First-principles data

* CrSi (P21/c), -2% uniaxial strain along [100]: MACE-MPA-0 (machine-learned potential) volume 12.1 A^3/atom [experimental value: unstrained CrSi (P213): volume = 12.33 Å³/atom (diffraction)]
* In2N (P6_3mc, #186): PET-OMat-S (machine-learned potential) volume 18.2 A^3/atom
* S3Se4Zn7 (Imm2, #44): PBEsol volume 21.0 A^3/atom
* CsI6Ta (C2/m, #12): PET-OMat-S (machine-learned potential) volume 52.9 A^3/atom
* wurtzite HgS: HSE06+D3(BJ) volume 25.1 A^3/atom [experimental value: HgS (F-43m): volume = 25.05 Å³/atom (diffraction)]
* CdNa2Se4Si (I-42m, #121): r2SCAN volume 27.9 A^3/atom
* Ag8In5Ni (Amm2, #38), at 10 GPa: PET-OMAD-S (machine-learned potential) volume 16.5 A^3/atom
* Hf3Ru4Zn (R-3m, #166): r2SCAN volume 15.9 A^3/atom
* LiPt2 (Fd-3m, #227): PET-OMAD-S (machine-learned potential) volume 16.5 A^3/atom [experimental value: volume = 18.29 Å³/atom (diffraction)]
* Cu2GaMn (Fm-3m, #225), started as Fm-3m: r2SCAN volume 12.9 A^3/atom
* C5Hf3NSc2Y (P1, #1): r2SCAN volume 13.0 A^3/atom
* CrMn5Ti6 (Cmmm, #65): PBEsol volume 12.9 A^3/atom
* C20H18 (C2, #5), at 3 GPa: r2SCAN+D3(BJ) volume 7.4 A^3/atom [experimental value: C20H18 (C2) at ambient pressure: volume = 9.16 Å³/atom (130 K, diffraction)]
* Ge2Si3C2 (R3m), at 1.5 GPa: PBEsol volume 14.5 A^3/atom
* hcp Ar (P63/mmc), at 1 GPa: LDA volume 26.8 A^3/atom
* Si5Te6 (C2/m): r2SCAN volume 25.3 A^3/atom
* HfSSe (Pm, #6): rev-vdW-DF2 volume 23.4 A^3/atom
* O5PV (P4/nmm, #129), started as P4/nmm: LDA+U volume 10.7 A^3/atom [experimental value: O5PV (Pnma): volume = 11.87 Å³/atom (diffraction)]
* Ag7Ir (Fm-3m, #225), at 3 GPa: r2SCAN volume 16.4 A^3/atom
* STe2Zn3 (C222, #21): HSE06 volume 23.3 A^3/atom
* P4Sn3 (P-43m, #215): r2SCAN volume 25.3 A^3/atom
* V11Co (Immm): PET-OMat-S (machine-learned potential) volume 13.1 A^3/atom
* ClF3PdTl2 (Amm2, #38): WC volume 21.4 A^3/atom
* AlGaS3 (R3m): r2SCAN+rVV10 volume 18.6 A^3/atom